DFT results

Task: estimate the PBE result for NaLiSbNbS6 (R3) (+4.5% uniaxial strain along [0001]).
Answer: theoretical minimum direct band gap 0.558 eV

As measured, HfO2 (monoclinic, P21/c) has a smallest direct gap of 5.61 eV (powder, 300 K, diffuse reflectance).
Q: What does GW (G0W0 from LDA) give for cubic HfO2?
A: The theoretical minimum direct band gap is 5.531 eV.

Task: estimate the B3LYP result for vacancy-ordered double perovskite K2TiCl6 (uniaxial [110] strain of +1.6%).
Answer: theoretical minimum direct band gap 3.760 eV

In the lab, NaBr (Fm-3m) shows a band gap of 7.1 eV.
Task: estimate the PBE0@PBE result for rock-salt NaBr (Fm-3m, No. 225).
Answer: theoretical minimum direct band gap 6.112 eV

Task: estimate the GW (G0W0 from PBE) result for hexagonal K3P (P63/mmc, No. 194).
Answer: theoretical minimum direct band gap 0.515 eV

Q: What does HSE06 give for rhombohedral CaGa2PbO6 (R-3, No. 148) (at p = 3 GPa)?
A: The theoretical minimum direct band gap is 3.935 eV.

Q: What does GW (G0W0 from PBE) give for wurtzite SiGe (P63mc)?
A: The theoretical minimum direct band gap is 0.797 eV.

Q: What does LDA give for CdBe2N2 (P-3m1) (on the lattice of MgBe2N2)?
A: The theoretical minimum direct band gap is 3.852 eV.

Q: What does HSEsol give for rhombohedral ZnBi2SiO6 (R3, No. 146)?
A: The theoretical minimum direct band gap is 4.262 eV.

Q: What does LDA give for Al2AsSb (R3m)?
A: The theoretical minimum direct band gap is 0.332 eV.

Task: estimate the PBEsol result for tetragonal HfGeSi2O8 (I-4, No. 82).
Answer: theoretical minimum direct band gap 2.441 eV

Experiment gives unstrained BaSe (NaCl structure, Fm-3m) a smallest direct gap of 3.66 eV (2 K, at X).
Q: What does GW (G0W0 from PBE) give for rock-salt BaSe (Fm-3m, No. 225) (uniaxial [111] strain of +2.4%)?
A: The theoretical minimum direct band gap is 3.293 eV.

Q: What does PBE0 give for Al4PAs3 (I-42m)?
A: The theoretical minimum direct band gap is 2.967 eV.

Experiment gives Sn3N4 (Fd-3m) a band gap of 1.55 eV (γ, spinel).
Task: estimate the rSCAN result for spinel Sn3N4.
Answer: theoretical minimum direct band gap 0.964 eV

Q: What does HSE06@PBE give for Hf2ZrSi3N8 (P1)?
A: The theoretical minimum direct band gap is 4.002 eV.

Q: What does HSE06@PBE give for monoclinic Cd3S2Se (Cm, No. 8) (-0.75% (100) biaxial strain)?
A: The theoretical minimum direct band gap is 1.773 eV.

Task: estimate the HSE06@PBE result for sinoite (Si2N2O) (uniaxial [100] strain of +2%).
Answer: theoretical minimum direct band gap 6.204 eV

As measured, Cd0.25Zn0.75S (alloy, P63mc) has a band gap of 3.2 eV (film, optical absorption).
Q: What does PBE0@PBE give for monoclinic ordered Cd0.25Zn0.75S (Pm, No. 6)?
A: The theoretical minimum direct band gap is 3.695 eV.

Q: What does HSE06@PBE give for hexagonal MgS (P63mc, No. 186)?
A: The theoretical minimum direct band gap is 4.642 eV.

Task: estimate the HSE06@PBE result for trigonal ordered Hg0.5Zn0.5S (P3m1, No. 156) (-0.5% (10-10) biaxial strain).
Answer: theoretical minimum direct band gap 1.465 eV

Q: What does PBEsol give for rhombohedral Mg6ZnO7 (R-3m, No. 166)?
A: The theoretical minimum direct band gap is 3.478 eV.

Task: estimate the HSEsol result for rhombohedral ordered Sc0.5In0.5N (R-3m, No. 166) (-2.4% (0001) biaxial strain, out-of-plane dimension fixed).
Answer: theoretical minimum direct band gap 4.112 eV

Q: What does GW (G0W0 from PBE) give for trigonal ZrSSe (P3m1, No. 156)?
A: The theoretical minimum direct band gap is 1.962 eV.

Task: estimate the HSE06@PBE result for orthorhombic CdAgPO4 (Cmcm, No. 63) (-0.5% (001) biaxial strain).
Answer: theoretical minimum direct band gap 3.624 eV

In experiments on W0.5Mo0.5Se2 (alloy, P63/mmc), the smallest direct gap is 1.56 eV (optical absorption at room temperature).
Task: estimate the HSE06@PBE result for hexagonal ordered W0.5Mo0.5Se2 (P-6m2, No. 187).
Answer: theoretical minimum direct band gap 1.688 eV

Task: estimate the optB88-vdW result for trigonal ZrGeCl6 (P-31m, No. 162).
Answer: theoretical minimum direct band gap 2.546 eV

Q: What does HSE06 give for trigonal ordered BiTe0.5Se0.5 (P3m1, No. 156) (+2.25% (0001) biaxial strain) (remark: doubtful: the gap is so narrow that the bands may be crossed or inverted)?
A: The theoretical minimum direct band gap is 0.144 eV.

Task: estimate the PBEsol result for monoclinic InSbSTe2 (Pm, No. 6) (lattice fixed to that of BiSbSTe2).
Answer: theoretical minimum direct band gap 0.639 eV

Q: What does HSE06 give for MgCdZnO3 (P3m1)?
A: The theoretical minimum direct band gap is 1.242 eV.

Task: estimate the PBE0@PBE result for PbCl2-type SrF2 (shear strain of +1.2% between the [001] and [010] directions).
Answer: theoretical minimum direct band gap 9.891 eV

Task: estimate the LDA+U+SOC result for cubic Ba2ZrTiO6 (Fm-3m, No. 225) (-0.8% (110) biaxial strain).
Answer: theoretical minimum direct band gap 2.685 eV

In the lab, Na2PdC2 (P-3m1) shows a smallest direct gap of 2.09 eV (powder, diffuse reflectance).
Q: What does optB88-vdW give for trigonal Na2PdC2 (P-3m1, No. 164)?
A: The theoretical minimum direct band gap is 0.893 eV.